Simulation summary

According to r2SCAN meta-GGA, Ba3SiTeSe4 in P4/ncc has a theoretical band gap of 2.1 eV.

At the r2SCAN meta-GGA level, Si3N4 (silicon nitride) in R-3 shows a theoretical band gap of 3.9 eV. In experiments on Si3N4 (amorphous), the band gap is 5.0 eV (stoichiometric).

At the HSE06 hybrid DFT level, lithium niobate-type magnesium metagermanate shows a theoretical band gap of 4.7 eV. As measured, MgGeO3 (Pbca) has an optical gap of 5.68 eV (polycrystal, 295 K, diffuse reflectance).

According to GW (G0W0 from r²SCAN), Ca2MgZnAs2Se in R3m (start: r²SCAN) has a theoretical band gap of 2.2 eV.

According to HSE06 hybrid DFT, Zn4BeS5 in I-4m2 has a theoretical band gap of 3.8 eV.

At the HSE06 hybrid DFT level, KTaWO6 in Cc shows a theoretical band gap of 3.8 eV.

At the r²SCAN+rVV10 level, CsAg2VO4 in I-42m shows a theoretical band gap of 1.9 eV.

At the HSE06 hybrid DFT level, Be(HCO3)2 in C2/c shows a theoretical band gap of 8.2 eV.

According to r²SCANh, Ag15CuP16N32 in I-4 has a theoretical band gap of 2.7 eV.

According to HSEsol, Tl2Ag7Zn16Al7Te32 in Cm has a theoretical band gap of 1.5 eV.

According to r²SCAN+rVV10, MgSiTe3 in R-3 has a theoretical band gap of 0.0 eV.

At the r2SCAN meta-GGA level, AgIrO3 in Fd-3m shows a theoretical band gap of 0.0 eV.